Calculated properties

formula & symmetry & system & method & remark & result & experiment \\
\hline
double perovskite FeCrBi$_2$O$_6$ & - & - & PBEsol & not the ground state & highest spin moment of any atom 3.780 Bohr magnetons & - \\
rhombohedral Zn$_3$Cd$_2$S$_5$ & R3m & - & PBEsol & - & mean atomic volume 21.4 Å3/atom & - \\
rhombohedral BTO & - & -1.2% biaxial strain in the (0001) plane & GW (G0W0@LDA) & - & calculated smallest direct gap 4.501 eV & unstrained BaTiO3 (tetragonal, P4mm): smallest direct gap = 3.13 eV (single crystal, 298 K, from k^2 extrapolation, optical absorption edge) \\
monoclinic Al$_2$GaInN$_4$ & Cm & +2% biaxial strain in the (001) plane & PBE & - & mean atomic volume 12.6 Å3/atom & - \\
As$_4$S$_3$Se$_3$ & - & 2D sheet & PBE+D3 & doubtful & electron affinity 4.33 eV & - \\
CrNbCSi & R3m & -1.6% biaxial strain in the (0001) plane & PBE & - & magnetic moment 0.12 μB/atom & - \\
monoclinic Ge$_4$SSe$_3$ & Pm & -0.8% biaxial strain in the (001) plane & HSE06@PBE & - & calculated smallest direct gap 1.437 eV & - \\
tetragonal NiCo$_2$PtSi$_8$ & P4/mmm & at 4 GPa & LDA & - & mean atomic volume 13.0 Å3/atom & - \\
cubic FeSr$_2$SO$_6$ & Fm$\bar{3}$m & - & PET-OMat-S (machine-learned potential) & - & bulk modulus 136 GPa & - \\
tetragonal sodium antimonite (NaSbO$_2$) & P4mm & - & PBEsol & doubtful & calculated electronic band gap 1.07 eV & - \\
In3GaS4 & P3m1 & on the lattice of In3GaSe4 & PBE0@PBE & - & calculated electronic band gap 1.77 eV & - \\
monoclinic In$_6$P$_4$SbAs & Cm & - & PBE & doubtful: the gap is so narrow that the bands may be inverted & conduction-band effective mass 0.03 m_0 & - \\
hexagonal aluminum nitride (AlN) & P6$_3$/mmc & - & LDA & - & mean atomic volume 14.6 Å3/atom & AlN (P63mc): volume = 10.43 Å³/atom (diffraction) \\
tetragonal Co$_6$FeMn & P4/mmm & - & MS2 & - & electronic density of states near the Fermi level (within about 0.2 eV) 0.771 states/eV per atom; spin polarisation near the Fermi level -15.81 %; highest spin moment of any atom 2.940 Bohr magnetons & - \\
FeSb2 & Pnnm & - & r2SCAN & - & magnetic moment 0.38 μB/atom & - \\
tetragonal TiRuBi$_2$O$_6$ & P4/mmm & - & PBE & - & magnetic moment 0.04 μB/atom & - \\